DFT results

PBE0 gives wurtzite ZnTe (P6$_3$mc, no. 186) a calculated bandgap of 2.68 eV. In the lab, ZnTe (P63mc) shows a band gap of 2.3 eV (nanostructure, micro-photoluminescence of single nanowires at room temperature).
DFT (LDA) predicts that cubic AlP ((110) in-plane biaxial strain of -1.2%) has a calculated bandgap of 1.26 eV. In the lab, unstrained AlP (F-43m) shows a band gap of 2.45 eV (300 K, indirect absorption edge).